According to MACE-MPA-0 (machine-learned potential), tetragonal YPd5Se (yttrium palladium selenide) (P4/mmm) has a frequency of the lowest Γ-point optical mode (negative values denote imaginary frequencies) of 81.91 cm⁻¹.
At the r2SCAN+D3(BJ) level, SrBa2As2 (P-3m1) shows a computed electronic band gap of 0.70 eV.
According to DFT-PBEsol, rhombohedral Zr4CrN5 (zirconium chromium nitride) (R-3m) has an E_form of -1.67 eV/atom.
At the DFT-r2SCAN level, monoclinic Cs2N2F (C2/m) shows a cell volume per atom of 25.8 A^3/atom.
When Sr2CrReO6 (Fm-3m) is measured, the saturation moment per atom is 0.129 μB (film, magnetometry). At the DFT-PBEsol level, cubic Sr2CrReO6 (strontium chromium rhenium oxide) (Fm-3m) (remark: doubtful) shows a magnetic moment per atom of 0.10 μB/atom.
According to DFT-PBEsol, tetragonal KAlF4 (potassium aluminum fluoride) (P4/mbm) has a low-frequency dielectric constant of 8.8.
According to DFT-r2SCAN, rhombohedral Zr2PtNiSi2 (zirconium platinum nickel silicide) (R3m) has an elastic stiffness constant C13 of 105.9 GPa, an elastic stiffness constant C33 of 272.7 GPa, an elastic stiffness constant C44 of 76.91 GPa, a Poisson's ratio (Hill) of 0.294, a polycrystalline longitudinal elastic wave velocity vl of 5.827 km/s and a transverse elastic wave velocity in the polycrystal of 3.149 km/s.
According to DFT-HSE06, tetragonal Zn4O3S (I-42m) has an average electron effective mass of 0.21 m_e.
Experimentally, unstrained NbTe2 (C2/m) has a volume of 26.20 Å³/atom (diffraction). According to r2SCAN+D3(BJ), 1T-NbTe2 (-1.6% uniaxial strain along [11-20]) has a cell volume per atom of 26.7 A^3/atom.
At the DFT-PBEsol level, rhombohedral RbRhS2 (rubidium rhodium sulfide) (R3m) shows an elastic stiffness constant C13 of 40.82 GPa, an elastic stiffness constant C33 of 103.1 GPa, an elastic stiffness constant C44 of 31.73 GPa, a Poisson's ratio (Hill) of 0.280, a polycrystalline longitudinal elastic wave velocity vl of 4.857 km/s and a transverse elastic wave velocity in the polycrystal of 2.685 km/s.
According to DFT-r2SCAN, tetragonal USb2 (uranium antimonide) (P4/nmm) (+0.5% uniaxial strain along [100]) has a magnetic moment per atom of 0.00 μB/atom.
At the DFT-r2SCAN level, trigonal Al4B2As5Sb (P3m1) (on the lattice of Ga4B2As5Sb) shows a polycrystalline shear modulus in the Voigt-Reuss-Hill approximation of 45.60 GPa, an E_VRH of 115.5 GPa, an elastic stiffness constant C11 of 137.2 GPa, an elastic stiffness constant C12 of 50.44 GPa, an elastic stiffness constant C13 of 43.83 GPa and an elastic stiffness constant C33 of 197.6 GPa.
According to AM05, cubic VBiO3 (vanadium bismuth oxide) (Pm-3m) (on the lattice of AlBiO3) has a magnetic moment per atom of 0.00 μB/atom.
According to DFT-HSE06, trigonal BaFeSbO6 (P312) (spins alternating (10-10) planes) has a computed electronic band gap of 2.77 eV.
According to DFT-HSE06, rhombohedral K5HCl4 (R-3m) has an E_form of -1.69 eV/atom.
According to DFT-PBEsol, layered LiCrO2 (R-3m) (+1.6% uniaxial strain along [0001], other dimensions held) (remark: not the ground state) has a mean nearest-neighbour distance of 2.031 Å, a minimum first-shell distance around Li of 2.146 Å and a distance from lithium to the furthest atom in its first coordination sphere of 2.146 Å.
At the DFT-PBEsol level, MnFe11Ir4 (Pm-3m) (-1.6% biaxial strain in the (001) plane) shows a DOS within ~0.4 eV of EF of 1.050 states/eV per atom, a spin polarisation in the vicinity of the Fermi level of 6.60 %, a maximum local spin moment of 2.532 Bohr magnetons, a strain energy per atom of 5.182 meV atom⁻¹ and a mean in-plane stress σ∥ (positive = tensile) of -3.873 GPa.
According to DFT (LDA), trigonal ZrTaSe4 (zirconium tantalum selenide) (P-3m1) (remark: doubtful: it includes the strain energy of another functional's geometry) has an E_form of -1.04 eV/atom.
According to DFT-r2SCAN, rhombohedral Y-Ag-Al compound Y3Ag2Al7 (R-3m) has a DOS within ~0.4 eV of EF of 0.341 states/eV per atom.
At the DFT-PBEsol level, Gd2S3-type Y2O3 (Pnma) (+1.6% biaxial strain in the (001) plane, other dimensions held) (remark: doubtful) shows a hole eff. mass (directional harmonic avg.) of 1.285 m_e.
According to DFT (LDA), trigonal Ti-Mo-Pd compound Ti3MoPd2 (P-3m1) (at 16 GPa) has a computed electronic band gap of 0.00 eV.
At the DFT-r2SCAN level, rhombohedral Sc3Ga2Al2N7 (scandium gallium aluminum nitride) (R3m) (+2.4% uniaxial strain along [11-20]) shows a cell volume per atom of 10.1 A^3/atom.
According to DFT-r2SCAN, tetragonal CoAu7Si2 (cobalt gold silicide) (I4/mmm) has a magnetic moment per atom of 0.21 μB/atom.
At the DFT-HSE06 level, Mn2GeI6 (C2/m) shows a magnetic moment per atom of 1.11 μB/atom.